Q: What does r2SCAN meta-GGA give for Ni3CuSn2 (11-20) (space group P-6m2, no. 187) (4.3 Å film)?
A: The E_vac − E_F is 4.53 eV.

Q: What does GGA-PBE give for In2NSb (11-20) (space group R3m, no. 160) (5.8 Å film) (remark: doubtful)?
A: The E_vac − E_F is 4.32 eV.

Q: What does GGA-PBE give for W2MoSi6 (1 0 0) (space group C2/m, no. 12) (17.6 Å film)?
A: The E_vac − E_F is 4.74 eV.

Task: estimate the GGA-PBE result for Fe2Ni (1 1 0) (space group I4/mmm, no. 139) (8.8 Å film).
Answer: E_vac − E_F 4.40 eV

Q: What does WC give for Hf2P2S (10-11) (space group P-3m1, no. 164) (12.4 Å film)?
A: The E_vac − E_F is 4.90 eV.

Q: What does GGA-PBEsol give for W2Mo (0 0 1) (space group Fmmm, no. 69) (13.5 Å film)?
A: The E_vac − E_F is 4.88 eV.

Q: What does GGA-PBE give for a film with its surfaces parallel to the (100) planes of ordered Hf0.5Ti0.5Ge0.5Si1.5 (about 9 Å thick (on the ordered crystal's own axes), with Pd for the outermost Ge)?
A: The E_vac − E_F is 4.10 eV.

Task: estimate the DFT-LDA result for NiH (1 1 0) (space group Fm-3m, no. 225) (11.7 Å film).
Answer: E_vac − E_F 4.83 eV

Task: estimate the r2SCAN meta-GGA result for MnCo (1 1 0) (space group Pm-3m, no. 221) (9.9 Å film).
Answer: E_vac − E_F 4.51 eV

Q: What does GGA-PBE give for PtPdSi2 (0 1 0) (space group Pmc21, no. 26) (5.9 Å film)?
A: The E_vac − E_F is 4.99 eV.

Q: What does DFT-LDA give for AuCu3-type ScIn3 (1 1 1) (5.1 Å film)?
A: The E_vac − E_F is 4.02 eV.

Q: What does PBEsol+SOC give for trigonal Te (0001) (10.0 Å film)?
A: The E_vac − E_F is 4.58 eV.
Measurements on Te (hexagonal, P3121) find a work function of 4.95 eV.

Q: What does SCAN give for D022-TiGa3 (1 0 0) (3.8 Å film)?
A: The E_vac − E_F is 4.23 eV.

Task: estimate the DFT-LDA result for a sheet of 4H-NbSe2 (space group P-6m2) (4 layers) (remark: doubtful: the result may have an error that comes from the set-up or the analysis).
Answer: E_vac − E_F 5.74 eV
As measured, NbSe2 (P63/mmc) has a work function of 5.9 eV.

Q: What does GGA-PBE give for Ir2P (1 1 1) (space group Fm-3m, no. 225) (6.5 Å film)?
A: The E_vac − E_F is 4.91 eV.

Q: What does GGA-PBEsol give for bcc Ta (1 1 1) (4.7 Å film)?
A: The E_vac − E_F is 3.81 eV.
As measured, it has a work function of 4 eV (single crystal, (111) face, linear temperature fit extrapolated to 0 K, thermionic emission).

Q: What does vdW-DF-cx give for a sheet of O1-CoO2 (space group P-3m1) (3 layers) (remark: doubtful)?
A: The E_vac − E_F is 7.70 eV.

Q: What does r2SCAN meta-GGA give for Zr2Ni (1 0 1) (space group I4/mcm, no. 140) (10.0 Å film)?
A: The E_vac − E_F is 3.52 eV.

Task: estimate the r2SCAN meta-GGA result for the (10-10) surface of VMoN2 (space group P-3m1) (4.8 Å film).
Answer: E_vac − E_F 4.55 eV

Q: What does GGA-PBEsol give for Hf2CoCuGe2 (11-20) (space group R3m, no. 160) (6.2 Å film)?
A: The E_vac − E_F is 4.33 eV.

Q: What does WC give for TiNb3C2N2 (11-20) (space group P-6m2, no. 187) (6.1 Å film)?
A: The E_vac − E_F is 3.64 eV.

Q: What does r²SCAN+D3(BJ)+SOC give for ThRu2Ge2 (1 0 0) (space group I4/mmm, no. 139) (6.4 Å film)?
A: The E_vac − E_F is 4.16 eV.

Task: estimate the GGA-PBEsol result for Zr2PtCu (1 1 0) (space group P4/mmm, no. 123) (9.4 Å film).
Answer: E_vac − E_F 3.79 eV

Task: estimate the GGA-PBEsol result for a neutral Te vacancy (next to 2 Hf and 1 Ti) in a sheet of HfTiTe4 (36-atom cell).
Answer: E_vac − E_F 4.75 eV